Simulation summary

HfAl7 in Fm-3m by PET-OMat-S (machine-learned potential) → mean atomic volume 17 Å³/atom
Cu3RhAl4 in Im-3m by PET-OMat-S (machine-learned potential) → mean atomic volume 13 Å³/atom
ordered Rb0.5Li0.5Br in Immm, #71, uniaxial strain ∥ [100]: +0.75% by PBEsol → mean atomic volume 31 Å³/atom [experiment: unstrained Rb0.5Li0.5Br (Cmcm): volume = 31.56 Å³/atom (diffraction)]
Rb3CO3F in P63/m by PBEsol → mean atomic volume 18 Å³/atom [experiment: Rb3CO3F (R-3c): volume = 18.92 Å³/atom (diffraction)]
HfSnS2Se2 in P-3m1, #164, under biaxial strain of -0.5% in the (0001) plane by rev-vdW-DF2 → mean atomic volume 24 Å³/atom
TaV3Ge2C2 in P3m1, #156 by OFR2 → mean atomic volume 12 Å³/atom
ordered Hf0.5Zr0.5O2 in I-4m2, #119, under biaxial strain of +0.75% in the (001) plane by PBEsol → mean atomic volume 14 Å³/atom
Ti2ZrVGe2 in P-4m2 by SG4 → mean atomic volume 16 Å³/atom
calcium platinum nickel germanide (Ca2PtNiGe2) in P-4m2, #115 by r²SCAN+rVV10 → mean atomic volume 20 Å³/atom
InGa3P2As2 in P-4m2, #115 by PET-OMAD-S (machine-learned potential) → mean atomic volume 23 Å³/atom
Ca2ZnO2Br2 in C2/m by MACE-MPA-0 (machine-learned potential) → mean atomic volume 20 Å³/atom
Y3Pt2Ga intermetallic in P4/mmm, #123 by PBEsol → mean atomic volume 21 Å³/atom
lanthanum lutetium selenide (LaLuSe3) in Pnma, #62 by HSEsol → mean atomic volume 27 Å³/atom
manganese tin tantalum sulfide (MnSnTaS6) in P3m1, #156 by optPBE-vdW → mean atomic volume 21 Å³/atom
potassium thallium bromide (K3TlBr4) in Pm-3m, #221 by PBEsol → mean atomic volume 35 Å³/atom
LuCoC2 in Amm2 by PBEsol → mean atomic volume 11 Å³/atom
potassium calcium cadmium telluride (K2CaCd2Te4) in C2/m, #12 by PBEsol → mean atomic volume 34 Å³/atom
barium nickel tin germanide (BaNiSnGe2) in I4mm, #107 by HSE06 → mean atomic volume 22 Å³/atom
MgCdPb2P4 in I-4 by r2SCAN → mean atomic volume 27 Å³/atom
potassium tin zinc telluride (K2SnZn2Te4) in C2/m, #12 by PBEsol → mean atomic volume 32 Å³/atom
ordered Sr0.5Ca0.5O in I41/amd, #141, uniaxial strain ∥ [110]: -3% by PBEsol → mean atomic volume 15 Å³/atom
Z phase (NbCrN), uniaxial strain ∥ [001]: +1% by r²SCAN+SOC → mean atomic volume 11 Å³/atom [experiment: unstrained NbCrN (P4/nmm): volume = 11.36 Å³/atom (diffraction)]
indium gallium arsenide (In5GaAs6) in C222, #21 by r²SCAN+D3(BJ) → mean atomic volume 27 Å³/atom
Ga2AlN2Sb in P3m1, #156 by OFR2 → mean atomic volume 16 Å³/atom
ordered Sc0.2In0.8N in I-4m2, #119 by r2SCAN → mean atomic volume 15 Å³/atom
SrSc2S4 in I422 by PBEsol → mean atomic volume 25 Å³/atom [experiment: SrSc2S4 (Pnma): volume = 21.44 Å³/atom (diffraction)]
CaZnP in C2/m by PBEsol → mean atomic volume 20 Å³/atom
yttrium platinum silicide (YPt2Si2) in I4/mmm, #139 by BEEF-vdW → mean atomic volume 17 Å³/atom
BaAgSi2P3 in P21/m by MACE-MPA-0 (machine-learned potential) → mean atomic volume 23 Å³/atom
Cd2Zn3Se3Te2 in R3m, #160, under biaxial strain of +0.5% in the (11-20) plane by HISS+SOC → mean atomic volume 27 Å³/atom
ordered BeS0.5Se0.5 in I-42d, #122 by r2SCAN → mean atomic volume 16 Å³/atom
strontium tin iodide (Sr2SnI6) in C2/m, #12, under biaxial strain of +1.5% in the (001) plane by rVV10 → mean atomic volume 45 Å³/atom